Co (P63/mmc), (10-10) surface, unreconstructed, terrace ending in a close pair of planes by r2SCAN+rVV10 on rescaled PBEsol geometries (remark: not checked against measurements) -> electron work function 4.81 eV [lab value: Co (hcp, P63/mmc): work function = 4.92 eV (He I UPS)]
cubic molybdenum (Im-3m), (100) cleavage through a layer of substitutional Ga on Mo sites, 1 Ga per 4 primitive in-plane unit cells (planar density 2.52 × 10¹⁴ cm⁻²), electrically neutral cell, cleaved between layers initially 1.58 Å apart, Ga on the relaxed fracture surface by DFT-r2SCAN (remark: r2SCAN probably overstates the clean faces' magnetism) -> electron work function (of the face with Ga) 3.78 eV
cubic titanium nitride (Fm-3m), crystal surface cut parallel to the (7 11 9) plane, bulk-terminated steps on N-terminated (111) terraces, second most stable edge termination in PBEsol at chemical potentials midway between the elemental limits, lowest-coordinated atom N (CN = 2), stoichiometric by r2SCAN+rVV10 on rescaled PBEsol geometries (remark: not checked against measurements) -> electron work function 6.75 eV